Crystal	Symmetry	System	observed	Method	Remark	Result
InScSi$_2$O$_7$	C2	-	-	PW91	-	electron effective mass m* 0.54 m_e
NaMnVF6	P42nm	+1% biaxial strain in the (001) plane, other dimensions held	-	r2SCAN meta-GGA	-	average nearest-neighbor distance 2.002 angstrom; minimum distance from F to its nearest neighbors 1.940 angstrom; largest F–ligand distance in the first coordination shell 2.505 angstrom
zinc-blende CdSe	F-43m	-	CdSe (F-43m): Young's modulus = 53 GPa (film, on GaSb (211)B substrate, nanoindentation); CdSe (P63mc): shear modulus = 15.3 GPa	DFT (PBE)	-	G$_H$ 14.91 GPa; E$_{VRH}$ 40.20 GPa; C$_{11}$ 55.73 GPa; C$_{12}$ 38.18 GPa; C$_{44}$ 21.27 GPa
BaCuIrAs2	I-4m2	-	-	DFT (PBE)	-	electronic DOS in a window of about ±0.4 eV centered on the Fermi energy 0.667 states/eV per atom
BiRuAl$_2$O$_6$	R3	-	-	DFT (PBEsol)	-	formation energy from the elements -1.95 eV atom⁻¹
Cs$_2$SnPbCl$_6$	P4/mmm	-	-	optB88-vdW	-	average volume per atom 35.3 Å³ per atom
ZrNiSi$_2$	Pmn2$_1$	+1% biaxial strain in the (001) plane	-	DFT (PBEsol)	-	largest Zr–ligand distance in the first coordination shell 3.409 angstrom; strain perpendicular to the (001) plane -0.760 %
zirconium titanate (ZrTiO$_4$)	P2$_1$/m	-	-	SevenNet-l3i5 (machine-learned potential)	-	average volume per atom 12.0 Å³ per atom
CoRhAl$_2$	P4/mmm	-	-	SevenNet-0 (machine-learned potential)	-	bulk elastic modulus 188 GPa
TaNbCo4	P-6m2	+1.2% biaxial strain in the (0001) plane	-	DFT (PBEsol)	-	electronic DOS in a window of about ±0.4 eV centered on the Fermi energy 1.384 states/eV per atom; spin polarisation near the Fermi level -10.25 %; energy difference ΔE with respect to the unstrained lattice 3.776 meV per atom
MgInAlO$_4$	Imma	-	-	MACE-MPA-0 (machine-learned potential)	-	min. optical phonon freq. at Γ (imag. as negative) 100.7 cm^-1
cubic ruthenium ditelluride	-	+2% biaxial strain in the (001) plane	unstrained RuTe2 (Pa-3): volume = 21.75 Å³/atom (diffraction)	r2SCAN meta-GGA	-	average volume per atom 23.0 Å³ per atom
Ni$_8$GeSi$_7$	Pm	-	-	MACE-MPA-0 (machine-learned potential)	-	formation energy from the elements -0.48 eV atom⁻¹
Ca$_3$PCl$_3$	Pm$\bar{3}$m	+2.4% shear strain between [110] and [001]	-	HSE06@PBE	-	calculated band gap 2.79 eV
chalcopyrite magnesium silicon phosphide	-	-1.5% biaxial strain in the (001) plane	-	mBJ	-	electron effective mass m* 0.39 m_e
Ge$_7$Si	Pmm2	-1.5% biaxial strain in the (100) plane	-	GFN1-xTB (tight binding)	-	energy difference ΔE with respect to the unstrained lattice 4.462 meV per atom; avg. in-plane stress (+ = tension) -1.930 GPa
WNiSi$_4$	C2/m	-	-	DFT-LDA	-	average volume per atom 13.8 Å³ per atom
rock-salt tin arsenide	Fm$\bar{3}$m	-	-	DFT-LDA	-	electronic DOS in a window of about ±0.2 eV centered on the Fermi energy 0.302 states/eV per atom; average v$_F$ 15.41 10⁵ m/s; G$_H$ 43.20 GPa; E$_{VRH}$ 109.0 GPa; C$_{11}$ 172.9 GPa; C$_{12}$ 27.55 GPa
NbMoS$_4$	-	freestanding sheet	-	DFT (PBEsol)	-	EA 5.89 eV
SnGeSi$_2$O$_8$	Immm	-	-	DFT (PBE)	-	calculated minimum direct energy gap 2.499 eV
GeSi$_3$O$_8$	P2/m	-	-	WC	-	calculated band gap 3.68 eV
In$_6$Se$_7$	P2$_1$/m	at 3 GPa	In6Se7 (P21/m) at ambient pressure: band gap = 0.52 eV (thermal activation of intrinsic conductivity)	HSE06 hybrid DFT	-	calculated band gap 0.24 eV
germanium (Ge)	I4/mmm	started as I4/mmm	-	PET-OMat-S (machine-learned potential)	-	relative energy (diamond lattice taken as zero) 339.1 meV per atom
InGa$_2$Al$_2$Sb$_5$	Imm2	-1% biaxial strain in the (100) plane	-	DFT (PBEsol)	-	calculated band gap 0.28 eV
Ag$_2$Cu$_7$Sn$_2$Bi	P3m1	-	-	r2SCAN meta-GGA	doubtful: it includes the strain energy of another functional's geometry	formation energy from the elements 0.17 eV atom⁻¹
T′-lanthanum cuprate	I4/mmm	-	-	revTPSS	doubtful	electronic DOS in a window of about ±0.2 eV centered on the Fermi energy 0.107 states/eV per atom
Al$_4$NAsSb$_2$	R3m	-	-	MACE-MPA-0 (machine-learned potential)	-	min. optical phonon freq. at Γ (imag. as negative) 45.23 cm^-1
nantokite (copper(I) chloride)	-	-	hole mass = 2 m_e (from emission band temperature shift, exciton-electron collision emission)	r2SCAN meta-GGA	-	harmonic average of the effective mass of holes over crystal directions 1.012 m_e
LiNa$_2$CuSe$_2$	P$\bar{6}$m2	+0.5% biaxial strain in the (0001) plane	-	SevenNet-l3i5 (machine-learned potential)	without LO-TO splitting	ω$_{max}$(Γ) 416 cm^-1
Pt2Mo-type VNi2	Immm	+1% uniaxial strain along [100]	-	MEAM (force field)	doubtful: it relaxed to a cell whose proportions differ from the given one's by over 8%	min. optical phonon freq. at Γ (imag. as negative) 220.9 cm^-1
SbSe	P63/mmc	-	-	PET-OMat-S (machine-learned potential)	-	average volume per atom 25.9 Å³ per atom
β-diniobium nitride	P$\bar{3}$1m	-	formation enthalpy = -255.6 kJ/mol (298.15 K, combustion bomb calorimetry)	optB88-vdW	doubtful: it includes the strain energy of another functional's geometry	formation energy from the elements -1.05 eV atom⁻¹